DFT results

crystal; symmetry; case; functional; result; experimental value
LiAuC2; P-6m2; (11-20) surface, 16.9 Å film; HISS+SOC; theoretical Eg (direct) 2.129 eV; -
(0 1 0) orthorhombic Cd2HgS2Se surface; No. 44; 4.2 Å thick film; HSEsol; theoretical Eg (direct) 2.427 eV; -
(1 0 0) orthorhombic GaB4As5 surface; No. 44; 6.9 Å thick film; DFT-PBEsol; theoretical Eg (direct) 0.706 eV; -
(1 1 1) cubic Cs2PoAt6 surface; No. 225; 13.8 Å thick film; HISS; theoretical Eg (direct) 2.091 eV; -
GeSiO4; Cmmm; -; HSEsol; theoretical Eg (direct) 5.315 eV; -
(11-20) hexagonal KYO2 surface; No. 194; 5.1 Å thick film; DFT (r2SCAN); theoretical Eg (direct) 2.142 eV; -
rhombohedral Ga3B2NP4; No. 160; -; HISS+SOC; "theoretical Eg (direct) 0.801 eV; reciprocal of the direction-averaged inverse hole effective mass 0.311 m₀"; -
In2SbBi; I-42d; (110) surface, 4.7 Å film; GW (G₀W₀@r²SCAN); theoretical Eg (direct) 2.330 eV; -
(11-20) hexagonal LaSF surface; No. 187; 16.4 Å thick film; DFT-PBEsol; theoretical Eg (direct) 1.653 eV; bulk LaSF (tetragonal, PbFCl type, P4/nmm): optical gap = 3.0 eV (diffuse reflectance)
(0 1 0) monoclinic CsVCl6 surface; No. 12; 13.8 Å thick film; HSE03; theoretical Eg (direct) 1.742 eV; -
triclinic CuAsO2; No. 2; two-dimensional crystal, 2-layer slab; r²SCAN+D3(BJ); theoretical Eg (direct) 1.692 eV; -
tetragonal ordered YOBr0.5I0.5; No. 99; two-dimensional crystal, 1-layer; HSE12; "theoretical Eg (direct) 5.280 eV; reciprocal of the direction-averaged inverse hole effective mass 0.454 m₀"; -
(1 0 0) orthorhombic ordered Hg0.4Zn0.6Se surface; No. 44; 8.2 Å thick film; HISS; theoretical Eg (direct) 2.388 eV; -
(11-20) rhombohedral MgSnF6 surface; No. 148; 13.3 Å thick film; DFT-PBEsol; theoretical Eg (direct) 4.641 eV; -
(1 0 0) orthorhombic In2BPAs2 surface; No. 44; 7.6 Å thick film; hybrid DFT (HSE06); theoretical Eg (direct) 0.790 eV; -
SnAs; R3m; sheet, 3 layers; rMS-RPBEl; theoretical Eg (direct) 0.537 eV; -
(11-20) rhombohedral AgInSeTe surface; No. 160; 8.9 Å thick film; BEEF-vdW; theoretical Eg (direct) 0.367 eV; -
(0 0 1) low-cristobalite BeF2 surface; -; 9.9 Å thick film; hybrid DFT (HSE06); theoretical Eg (direct) 8.983 eV; -
trigonal ZnHfN2; No. 156; -; hybrid DFT (HSE06); theoretical Eg (direct) 3.682 eV; -
monoclinic ordered In0.25Al0.75P0.75As0.25; No. 8; -; r²SCAN+D3(BJ)-ATM; theoretical Eg (direct) 2.081 eV; -
monoclinic BiSb3Se4Te2; No. 8; -; DFT (LDA); theoretical Eg (direct) 0.562 eV; -
(11-20) trigonal Cd3STe2 surface; No. 156; 4.4 Å thick film; r²SCAN+D3(BJ)-ATM; theoretical Eg (direct) 2.437 eV; -
TiSe2; -; (001) surface slab, around 8 Å in thickness; hybrid DFT (HSE06); theoretical Eg (direct) 0.363 eV; -
(11-20) rhombohedral KScSe2 surface; No. 160; 13.8 Å thick film; hybrid DFT (HSE06); theoretical Eg (direct) 2.482 eV; -
(11-20) trigonal LaPbSbO6 surface; No. 149; 8.2 Å thick film; hybrid DFT (HSE06); theoretical Eg (direct) 3.119 eV; -
TlF; -; (010) surface slab, around 9 Å in thickness; HSEsol; theoretical Eg (direct) 4.316 eV; -
Cs2SnHg2Te4; C2/m; -; sX-LDA; theoretical Eg (direct) 1.167 eV; -
(0 1 0) triclinic CsGaCl3 surface; No. 2; 6.6 Å thick film; HISS+SOC; theoretical Eg (direct) 5.605 eV; -
CdI2-type HfSe2; -; two-dimensional crystal, 2-layer slab; PBE0@PBE; theoretical Eg (direct) 3.101 eV; bulk HfSe2 (1T, P-3m1): smallest direct gap = 2.02 eV (reflectivity)
monoclinic Sb6SSe3Te5; No. 8; -; HSE06+D3; theoretical Eg (direct) 0.470 eV; -
(1 0 0) orthorhombic Rb2PdSSe surface; No. 36; 3.7 Å thick film; HISS; theoretical Eg (direct) 1.848 eV; -
(11-20) rhombohedral Sr2CuO2Br surface; No. 166; 4.0 Å thick film; hybrid DFT (HSE06); theoretical Eg (direct) 2.868 eV; -